Calculated properties

C₂₂H₁₈O₂ (P1̄, triclinic), at 3 GPa by HSE06+D3(BJ) → calculated band gap 2.92 eV
BeO (P42/mnm), +1% biaxial strain in the (100) plane by DD-RSH-CAM → calculated band gap 11.25 eV [measured: unstrained BeO (wurtzite, P63mc): band gap 10.6 eV]
GaNNb₃ (Cmcm, orthorhombic) by optPBE-vdW → calculated band gap 0.00 eV
C₄H₂₀Cl₆Ir₂O₆ (P1̄, triclinic), under biaxial strain of -0.8% in the (001) plane by HSE06+D3(BJ) → calculated band gap 3.74 eV
phenanthrene (C₁₄H₁₀), at 2 GPa by SOGGA → calculated band gap 2.67 eV
Li3BiO4 (I-43m) by HSE06 → calculated band gap 2.87 eV
Hf2Te (C2/m) by HSEsol → calculated band gap 0.00 eV
InMnPd₂ (Fm3̄m, cubic), under biaxial strain of +3% in the (001) plane by PBEsol → calculated band gap 0.00 eV
MoSeTe₅Ti₂ (Cm, monoclinic) by HSE06 → calculated band gap 0.00 eV
TiPt2Al5 (P2/m) by PBEsol → calculated band gap 0.00 eV
AsIn₃NSb (Cm, monoclinic), ordered Cm structure with 67% unlike-atom pairs by HSEsol → calculated band gap 0.00 eV
Cu₄KS₃ (P4/mmm, tetragonal), under biaxial strain of -1% in the (001) plane by MS-PBEl → calculated band gap 0.00 eV [measured: unstrained Cu4KS3 (P4/mmm): band gap 0 eV (metallic, no gap)]
CsI₃Ti (P6₃/mmc, hexagonal), +2% equibiaxial strain in (101̄0), other strain components zero by LDA → calculated band gap 0.00 eV
CdO₂Sn (P2₁/m, monoclinic) by HSE06@PBE → calculated band gap 1.16 eV
WMoC (Pca21), -0.8% uniaxial strain along [001] by r²SCAN → calculated band gap 0.00 eV
Sn3S5Se (P3m1) by r²SCAN+D3(BJ) → calculated band gap 0.27 eV
Co2NiCuAl4 (Amm2) by PBEsol → calculated band gap 0.00 eV
Ag2InBi3 (Amm2), +1.5% biaxial strain in the (001) plane by r²SCAN → calculated band gap 0.00 eV
Pd5Co2Sn (I4/mmm) by PBEsol+DMFT → calculated band gap 0.00 eV
calcium orthostannate (Ca₂SnO₄) (Pbam, orthorhombic) by HSE06 → calculated band gap 4.53 eV [measured: band gap 5.05 eV]
sulfur (S) (C2/c, monoclinic) by DD-RSH-CAM → calculated band gap 3.41 eV [measured: S (Fddd): band gap 2.6 eV (300 K)]
Ag₂CdSe₃SiTe (Cm, monoclinic), at 1.5 GPa by HSE06 → calculated band gap 1.28 eV
Pb₂SSe₅Zn₄ (Cm, monoclinic) by HSE06 → calculated band gap 1.94 eV
HfNbO₆Pb₂ (Fm3̄m, cubic) by WC → calculated band gap 0.00 eV